First-principles data

With PET-OMat-S (machine-learned potential), we obtain for MnRhNiGe [F-43m] a volume of 13.2 Å³/atom.

With DFT (PBEsol), we obtain for LaAlO3 [Imma] a volume of 10.8 Å³/atom. When LaAlO3 (Pm-3m) is measured, the volume is 11.11 Å³/atom (diffraction).

With DFT (PBEsol), we obtain for Ta6SnGe [Pm-3] (+0.5% biaxial strain in the (001) plane) a volume of 17.6 Å³/atom.

Calculations on rhombohedral ZnCdTe2 [R3m] with PET-MAD-S 1.6 (machine-learned potential) yield a volume of 31.8 Å³/atom.

With EAM (force field), we obtain for L10 AlTi a volume of 17.4 Å³/atom.

Calculations on Ba3HfTi2O9 [P4mm] (-3.6% biaxial strain in the (001) plane) with DFT (PBE) yield a volume of 14.1 Å³/atom.

Calculations on tetragonal Ni2FeMn [I-4m2] (+1.2% (001) biaxial strain) with DFT (PBEsol) (remark: not the ground state) yield a volume of 11.3 Å³/atom.

Calculations on orthorhombic TiSi [Cmmm] (-1.5% (001) biaxial strain) with PET-OMAD-S (machine-learned potential) yield a volume of 13.8 Å³/atom.